Calculated properties

With r2SCAN meta-GGA, we obtain for MnInF6 (R-3m) a cell volume per atom of 11.7 Å^3/atom. With r2SCAN meta-GGA, we obtain for Be2AlGaSi2N6 (P1) a cell volume per atom of 9.2 Å^3/atom. Calculations on K2TeBr4I2 (C2/m) (-2% biaxial strain in the (010) plane) with PET-MAD-S 1.6+D3(BJ) (machine-learned potential) yield a cell volume per atom of 35.4 Å^3/atom. Calculations on CoTi3Hf3SeS (P-6, #174) ((0001) biaxial strain, ε = -1.6%) with r2SCAN meta-GGA yield a cell volume per atom of 16.0 Å^3/atom. Calculations on B2 AlIr (uniaxial [001] strain of +1.5%) with PET-OMAD-S (machine-learned potential) yield a cell volume per atom of 13.4 Å^3/atom. With r2SCAN meta-GGA, we obtain for Co4PdPt (Cm) (no spin) a cell volume per atom of 11.8 Å^3/atom. With DFT (PBEsol), we obtain for iron disilicide (Cmce, #64) ((100) biaxial strain, ε = +1.5%) a cell volume per atom of 12.4 Å^3/atom. When unstrained FeSi2 (Cmce) is measured, the volume is 12.54 Å³/atom (diffraction). With DFT-LDA, we obtain for Ti4AlC2S (P-6m2) a cell volume per atom of 12.6 Å^3/atom. With BEEF-vdW, we obtain for LiNbO3-type zinc metastannate (R3c, #161) ((11-20) biaxial strain, ε = -0.75%) a cell volume per atom of 11.8 Å^3/atom. With DFT (PBEsol), we obtain for CrFe3 (P4/mmm) a cell volume per atom of 10.9 Å^3/atom. With LAK, we obtain for GaInK2Sb2 (Cm, #8) a cell volume per atom of 36.1 Å^3/atom. Calculations on Sr2Y2O4IBr (P4mm) with SevenNet-0 (machine-learned potential) yield a cell volume per atom of 22.2 Å^3/atom. With DFT (PBEsol), we obtain for ZrHfCN (P4mm, #99) a cell volume per atom of 12.1 Å^3/atom. Calculations on CdHg4Se3STe (C2221) (-1% biaxial strain in the (010) plane) with r2SCAN meta-GGA yield a cell volume per atom of 29.6 Å^3/atom. Calculations on carbon diselenide (P-3m1, #164) with DFT-LDA yield a cell volume per atom of 15.7 Å^3/atom. With MACE-MPA-0 (machine-learned potential), we obtain for Si3NbHf2N6 (P3m1, #156) a cell volume per atom of 9.8 Å^3/atom. Calculations on C18H15IF3NO (P1, #1) with SevenNet-l3i5+D3(BJ) (machine-learned potential) yield a cell volume per atom of 10.5 Å^3/atom. Calculations on CrMo2Si2C5 (P3m1) with SevenNet-l3i5 (machine-learned potential) (remark: doubtful: it relaxed to a cell whose proportions differ from the given one's by over 8%) yield a cell volume per atom of 11.4 Å^3/atom. With r2SCAN meta-GGA, we obtain for AgGe2Te3 (C2/c) (+2% biaxial strain in the (010) plane) a cell volume per atom of 26.2 Å^3/atom. Calculations on Ba2GeS3 (C2/c, #15) with DFT (PBEsol) yield a cell volume per atom of 28.3 Å^3/atom. Calculations on PtHf3S2Se6 (P2/m, #10) (uniaxial [010] strain of -0.5%) with HSE06+D3 yield a cell volume per atom of 23.8 Å^3/atom. Calculations on ZnBe2Se3 (Cc, #9) with HSE06 hybrid DFT yield a cell volume per atom of 18.9 Å^3/atom. Calculations on hafnium digermanide (I4/mmm, #139) with r2SCAN meta-GGA yield a cell volume per atom of 17.7 Å^3/atom. In experiments on HfGe2 (Cmcm), the volume is 18.03 Å³/atom (diffraction). Calculations on ScCuOTe (P4/nmm, #129) with MACE-MPA-0 (machine-learned potential) yield a cell volume per atom of 17.3 Å^3/atom.